First-principles data

LiMgVF7 [C2, monoclinic], element: Li by PBE+U → mean binding energy of lithium in the compound 4.87 eV/atom, average open-circuit voltage (OCV) for full lithium removal 4.87 V, Li-induced volumetric strain with respect to the empty framework -9.6 %
RbCaFe4P4 [P4/mmm] by DFT-r2SCAN → mass density 4.43 g cm⁻³, formation energy with respect to competing phases 9 meV/atom, atomisation energy per atom 4.11 eV/atom, DOS at EF 0.42 per eV per atom
RbMnAs [P4/nmm, tetragonal] by r²SCAN+rVV10 → mass density 4.58 g cm⁻³, atomisation energy per atom 3.11 eV/atom
RuS2Br6 [C2/c, monoclinic] by r²SCAN+rVV10 → volume 29.2 Å^3/atom
dichromium pentafluoride [C2/m, monoclinic] by r²SCAN+U → net magnetic moment μ 0.00 μ_B/atom
MnSnO2(OH)2 [Pc, monoclinic] by r²SCAN+rVV10 → net magnetic moment μ 0.00 μ_B/atom
Cs4VSiP4 [P4_2/m, tetragonal] by DFT-r2SCAN → volume 34.9 Å^3/atom
LaGdRu6C2 [Fm-3m, cubic] by DFT-r2SCAN → max. atomic moment 7.02 μ_B, saturation magnetisation μ_0M_s 0.55 T, absolute value of the spin polarization at EF 2 %, ferromagnetic stabilization energy relative to the lowest competing magnetic order 1 meV per magnetic atom
CsCuBr2 [C2/c, monoclinic] by DFT-HSE06 → calculated smallest direct gap 3.68 eV
Tl3InCl4 [R3m] by DFT-HSE06 → calculated smallest direct gap 1.92 eV
Ca3Mn2ZnP4 [P3m1, trigonal] by r²SCAN+rVV10 → max. atomic moment 3.89 μ_B, saturation magnetisation μ_0M_s 0.00 T, ferromagnetic stabilization energy relative to the lowest competing magnetic order -371 meV per magnetic atom
ZnAl3TiN5 [P6_3mc, hexagonal] by DFT-HSE06 → calculated band-gap energy 2.23 eV
Ac2VTcO6 [R-3, rhombohedral] by DFT-r2SCAN → volume 13.0 Å^3/atom
rock-salt yttrium(III) nitride by DFT-HSE06 → calculated smallest direct gap 1.56 eV; vs observed: smallest direct gap 1.45 eV (powder, optical absorption edge)
Ni6GeBi3S4 [Cm] by r²SCAN+rVV10 → mass density 8.07 g cm⁻³, formation energy with respect to competing phases 29 meV/atom, atomisation energy per atom 4.15 eV/atom, DOS at EF 0.29 per eV per atom
EuZnSn [Pnma, orthorhombic] by DFT-r2SCAN → B0 51 GPa